Calculated properties

At the DFT-HSE06 level, ScGaO3 (space group C2/c) shows a lattice parameter along the a axis of 9.751 Å, a cell length b of 9.097 Å, a unit-cell parameter c of 5.386 Å, a mass per unit volume of 4.595 g/cm³, an average nearest-neighbor distance of 1.884 Å and a β (conventional cell) of 100.1 degrees.

According to DFT-HSE06, a neutral missing Y atom (v_Y) (site 4 of 4) in YAM (space group P2₁/c) (60 atoms per supercell) has a theoretical max. energy gap near EF of 3.490 eV, a theoretical HOMO-LUMO energy gap ΔEHL of 1.826 eV, a net spin magnetization integrated over the cell of 3 μ_B and a maximum site-projected spin moment of 0.857 μ_B.

At the PBE0-1/3 level, Hg₃Se₂Te (space group Pmm2) shows a theoretical max. energy gap near EF of 0.834 eV and a theoretical HOMO-LUMO energy gap ΔEHL of 0.834 eV.

At the DFT-r2SCAN level, a neutral missing Mg atom (v_Mg) (11-fold site) in CaMg₆In₄ (space group P6̄m2) (33-atom simulation cell, with respect to the elemental phases) (remark: doubtful: the cells may differ in a second way, such as a distortion that only some of them made, so their differences needn't come from the stated change) shows an E_f of 0.8 eV.

According to optB88-vdW, Co₄InSn₄Pb₃ (space group Amm2) has a N(E) within ~0.4 eV of EF of 0.756 states/eV per atom.

According to DFT-PBEsol, Nb₂Mo₃ (space group P4/mmm) has a cell volume per atom of 16 Å3/atom.

At the vdW-DF-cx level, a neutral missing Mo atom (v_Mo) (next to 7 Ta and 1 W) in Ta₅WMo₆ (space group Immm) (24 atoms per supercell) shows a N(E) within ~0.4 eV of EF of 0.742 states/eV per atom.

According to BEEF-vdW, a neutral Sn-on-Sb antisite (Sn_Sb) in La₄SnSb₂ (space group I4̄2d) (28 atoms per supercell) has a N(E) within ~0.4 eV of EF of 0.934 states/eV per atom.

According to HISS, the (001) surface of ZrPdIn2 (space group Cmcm) (13.9 Å film) (remark: doubtful: it includes the strain energy of another functional's geometry) has a γ_surf of 1.6 J/m^2.

At the DFT-r2SCAN level, a Zn dopant on a Li site (Zn_Li) (site 2 of 3) in Li₅HF₄ (space group R3̄m) (sublattice concentration 1/20) shows a net spin magnetization integrated over the cell of 1 μ_B.

At the DFT-PBEsol level, the (001) TiTaGe surface (space group I4/mmm) (7.1 Å slab) shows a γ_surf of 1.5 J/m^2.

At the DFT (LDA) level, Nb₂CN (space group Imm2) (remark: doubtful: it includes the strain energy of another functional's geometry) shows a mixing energy relative to NbN and NbC in the P6̄m2 structure of -38.97 meV per atom.

At the DFT-r2SCAN level, the (101̄1) Ta₂MoN₃ surface (space group P6̄2m) (9.7 Å slab) shows an average nearest-neighbor distance of 2.025 Å, a slab thickness between the outermost nuclei of 8.867 Å and a minimum interatomic distance of 1.947 Å.

At the PBEsol+DMFT level, Fe₃Co (space group P4/nmm) shows a theoretical band gap of 0.0 eV.

According to DFT-PBEsol, the (101̄0) Y₆FeSn₂ surface (space group P6̄2m) (20.9 Å slab) has a theoretical band gap of 0.0 eV.

At the DFT-HSE06 level, the (100) NiGaO₃ surface (space group R3̄) (8.2 Å slab) (remark: doubtful: it includes the strain energy of another functional's geometry) shows a γ_surf of 1.1 J/m^2.

According to DFT (LDA), Zn substituting for Au (site 2 of 5) in PtAu15 (space group P-6m2) (6.67% Zn) has a N(E) within ~0.4 eV of EF of 0.290 states/eV per atom.

At the r2SCAN+rVV10 level, a neutral Al-on-Ti antisite (Al_Ti) in Ti₆Al₂N (space group P3̄m1) (27 atoms per supercell) shows a N(E) within ~0.4 eV of EF of 0.848 states/eV per atom.

At the DFT (LDA) level, a Ga dopant on an Au site (Ga_Au) in Sc₂AuAg₃ (space group P4mm) (sublattice concentration 1/4) shows a N(E) within ~0.4 eV of EF of 0.364 states/eV per atom.

At the DFT-PBEsol level, neutral B at an interstitial site (Bᵢ) in vanadium monosulfide (space group P6̄m2) (36 atoms per supercell) shows a N(E) within ~0.4 eV of EF of 0.687 states/eV per atom.

At the DFT-HSE06 level, In substituting for Pd in Ca2PdNi3As4 (space group P-4m2) (1 in 4) shows a N(E) within ~0.4 eV of EF of 0.339 states/eV per atom.

According to DFT-PBEsol, a neutral Mn-on-Ga antisite (Mn_Ga) in WMn₂Ga (space group Fm3̄m) (32-atom simulation cell, with respect to the elemental phases) has an E_f of 0.3 eV.

At the DFT-r2SCAN level, CaGe2O5 (space group Pbam) shows a lattice parameter along the a axis of 7.314 Å, a cell length b of 8.294 Å and a unit-cell parameter c of 5.722 Å. In the lab, it shows a = 7.306, b = 8.268, c = 5.714 Å (single crystal, 298 K, single-crystal X-ray diffraction, on the paper's own axes).

At the vdW-DF-cx level, Mn2Al3Si2 (space group Cm) shows a N(E) within ~0.2 eV of EF of 0.586 states/eV per atom, a spin polarization ratio near the Fermi energy of -14.88 % and a maximum site-projected spin moment of 0.117 μ_B.

According to rMS-RPBEl, Sb substituting for Ti in Ti2Rh (space group I4/mmm) (1 in 18) has a N(E) within ~0.4 eV of EF of 0.621 states/eV per atom.

According to DFT-r2SCAN, a neutral Y self-interstitial (Yᵢ) in YCuSi (space group P6₃/mmc) (24 atoms per supercell) has a N(E) within ~0.4 eV of EF of 0.442 states/eV per atom.

At the DFT-HSE06 level, the (100) Fr₄RbBr₅ surface (space group Immm) (5.1 Å slab) shows a theoretical band gap of 4.8 eV.

At the vdW-DF level, a neutral missing Au atom (v_Au) in TiPtAuCu (space group I4̄m2) (32 atoms per supercell) shows a N(E) within ~0.4 eV of EF of 0.693 states/eV per atom.

According to DFT (LDA), a neutral missing H atom (v_H) in Cs₄HClBr₂ (space group P2/m) (32-atom simulation cell, with respect to the elemental phases) (remark: doubtful: it includes the strain energy of another functional's geometry) has an E_f of 0.1 eV.

According to r2SCAN+D3(BJ), a neutral missing Te atom (v_Te) (site 1 of 4) in AsTe₂ (space group P2₁) (36 atoms per supercell) has an average nearest-neighbor outward relaxation at the defect site of 0.101 Å and a largest displacement magnitude among host-lattice atoms of 0.604 Å.

At the r2SCAN+SOC level, Pd₃In (space group Pmmn) shows a N(E) within ~0.2 eV of EF of 0.377 states/eV per atom.

According to DFT (LDA), L11 PdAg (space group R3̄m) has a N(E) within ~0.4 eV of EF of 0.513 states/eV per atom.